Computed values

Calculations on B4N3As (P-6m2) (on the lattice of B4N3P) with r2SCAN+D3(BJ) yield a theoretical direct gap E<sub>g</sub>,dir of 0.466 eV.
With GW (G₀W₀@PBE), we obtain for HfO<sub>4</sub>Sn (P-4m2) a theoretical direct gap E<sub>g</sub>,dir of 3.315 eV.
With DFT (PBE), we obtain for a sheet of WMoTe4 (-2.4% biaxial strain in its plane) a theoretical direct gap E<sub>g</sub>,dir of 1.172 eV.
Calculations on AgIn<sub>2</sub>LiSe<sub>4</sub> (I-4) with DFT (PBEsol) yield a theoretical direct gap E<sub>g</sub>,dir of 0.756 eV.
Calculations on ordered Ba<sub>0.5</sub>Ca<sub>0.5</sub>HfO<sub>3</sub> (P4/mmm) with r2SCAN meta-GGA yield a theoretical direct gap E<sub>g</sub>,dir of 4.460 eV.
With DFT (PBEsol), we obtain for Li6MgF8 (Fm-3m) a theoretical direct gap E<sub>g</sub>,dir of 8.396 eV.
With HSE06@PBE, we obtain for MoO<sub>9</sub>W<sub>2</sub> (Cmmm) ([001], [100] shear strain component = +3.38%) a theoretical direct gap E<sub>g</sub>,dir of 2.610 eV.
Calculations on ordered Ba<sub>0.5</sub>Sr<sub>0.5</sub>O (P4/mmm) (at p = 3 GPa) with GW (G₀W₀@PBE) yield a theoretical direct gap E<sub>g</sub>,dir of 3.464 eV.
With HSE06 hybrid DFT, we obtain for ordered Sn<sub>0.25</sub>Si<sub>0.75</sub>O<sub>2</sub> (C2) a theoretical direct gap E<sub>g</sub>,dir of 5.267 eV.
Experiment gives unstrained C (Fd-3m) a smallest direct gap of 7.3 eV (ultraviolet reflectance with Kramers-Kronig analysis). Calculations on C (Fd-3m) (-1.5% biaxial strain in the (001) plane, other dimensions held) with PBEsol+D3 yield a theoretical direct gap E<sub>g</sub>,dir of 5.514 eV.
With DFT (PBEsol), we obtain for ordered CsGeCl<sub>1.5</sub>Br<sub>1.5</sub> (P4mm) (at the lattice parameters of Cs<sub>2</sub>Sn<sub>2</sub>Cl<sub>3</sub>Br<sub>3</sub>) a theoretical direct gap E<sub>g</sub>,dir of 1.053 eV.
Experimentally, unstrained N4Si3 (γ, spinel, Fd-3m) has a band gap of 5.05 eV. With HSE06@PBE, we obtain for beta-N<sub>4</sub>Si<sub>3</sub> ([11-20], [1-100] shear strain component = +1.5%) a theoretical direct gap E<sub>g</sub>,dir of 6.032 eV.
Calculations on a nanosheet of ordered In<sub>0.5</sub>Ga<sub>0.5</sub>Te with HSE06@PBE yield a theoretical direct gap E<sub>g</sub>,dir of 2.071 eV.
Calculations on ordered In<sub>0.5</sub>Sc<sub>0.5</sub>N (P-4m2) (ε<sub>biax</sub> = +0.5% in the (001) plane) with PBE0 yield a theoretical direct gap E<sub>g</sub>,dir of 3.696 eV.
As measured, SSr (Fm-3m) has a smallest direct gap of 4.83 eV (NaCl type, single crystal, 2 K, direct gap at X point). Calculations on rock-salt SSr (Fm-3m) with DFT-LDA yield a theoretical direct gap E<sub>g</sub>,dir of 2.700 eV.
Measurements on BP (F-43m) find a smallest direct gap of 4.25 eV (film, photo- and electroreflectance). With DFT-LDA, we obtain for zinc-blende BP (F-43m) (ε<sub>biax</sub> = -1.2% in the (110) plane) a theoretical direct gap E<sub>g</sub>,dir of 3.297 eV.
Measurements on W0.5Mo0.5S2 (alloy, P63/mmc) find a smallest direct gap of 1.85 eV (photoluminescence). With HSE06@PBE, we obtain for ordered W<sub>0.5</sub>Mo<sub>0.5</sub>S<sub>2</sub> (Cm) a theoretical direct gap E<sub>g</sub>,dir of 1.775 eV.
Calculations on CdZn2O3 (Imm2) (-1.5% biaxial strain in the (001) plane) with DFT (PBE) yield a theoretical direct gap E<sub>g</sub>,dir of 0.147 eV.
With HSE06@PBE, we obtain for a nanosheet of Sb<sub>2</sub>Te<sub>3</sub> (ΔL/L<sub>0</sub> = +4% along the in-plane direction orthogonal to a shortest lattice vector, other dimensions clamped) a theoretical direct gap E<sub>g</sub>,dir of 1.147 eV.
With DFT (PBEsol), we obtain for a nanosheet of ordered InTe<sub>0.5</sub>Se<sub>0.25</sub>S<sub>0.25</sub> (uniaxially strained by -0.75% along a shortest lattice vector) a theoretical direct gap E<sub>g</sub>,dir of 0.927 eV.
With HSE06 hybrid DFT, we obtain for WMoSe3Te (P3m1) a theoretical direct gap E<sub>g</sub>,dir of 1.750 eV.
With WC, we obtain for K2HF (P4/mmm) (+3% biaxial strain in the (110) plane) a theoretical direct gap E<sub>g</sub>,dir of 4.007 eV.
Calculations on Pb5Zr3Ti2O15 (Cm) (+2% uniaxial strain along [100]) with r2SCAN+rVV10 yield a theoretical direct gap E<sub>g</sub>,dir of 3.117 eV.
Calculations on O<sub>4</sub>SiZr (F-43m) with HSE06 hybrid DFT yield a theoretical direct gap E<sub>g</sub>,dir of 6.397 eV.
Calculations on ordered Al<sub>0.5</sub>Ga<sub>0.5</sub>N (P3m1) (-1% axial strain in the [1-100] direction) with optB86b-vdW yield a theoretical direct gap E<sub>g</sub>,dir of 2.788 eV.
With r2SCAN meta-GGA, we obtain for ordered MgGe<sub>0.5</sub>Sn<sub>0.5</sub>N<sub>2</sub> (Pc) a theoretical direct gap E<sub>g</sub>,dir of 2.125 eV.
Calculations on Ge<sub>3</sub>Hf<sub>2</sub>N<sub>8</sub>Zr (P1) with HSE06@PBE yield a theoretical direct gap E<sub>g</sub>,dir of 3.511 eV.
With PBE0@PBE, we obtain for Na<sub>3</sub>O<sub>9</sub>Sb<sub>2</sub>Ta (P-3m1) a theoretical direct gap E<sub>g</sub>,dir of 4.969 eV.
Experiment gives O2Zr (tetragonal, P42/nmc) a smallest direct gap of 5.87 eV (film, nanostructure, 5 nm layers in Al2O3 nanolaminate, Al2O3 absorption subtracted, optical transmission and reflection). Calculations on tetragonal O<sub>2</sub>Zr ([001], [100] shear strain component = +3%) with GW (G₀W₀@PBE) yield a theoretical direct gap E<sub>g</sub>,dir of 5.595 eV.
Calculations on a sheet of Bi3Sb3SeS2Te6 (+0.8% biaxial strain in its plane) with HSE06@PBE yield a theoretical direct gap E<sub>g</sub>,dir of 1.400 eV.
With HSE06+D3(BJ), we obtain for ScCl3 (R-3) a theoretical direct gap E<sub>g</sub>,dir of 5.368 eV.
Calculations on ordered Hf<sub>0.5</sub>Zr<sub>0.5</sub>SiO<sub>4</sub> (I-4) (+2% axial strain in the [001] direction) with HSE06 hybrid DFT yield a theoretical direct gap E<sub>g</sub>,dir of 6.391 eV.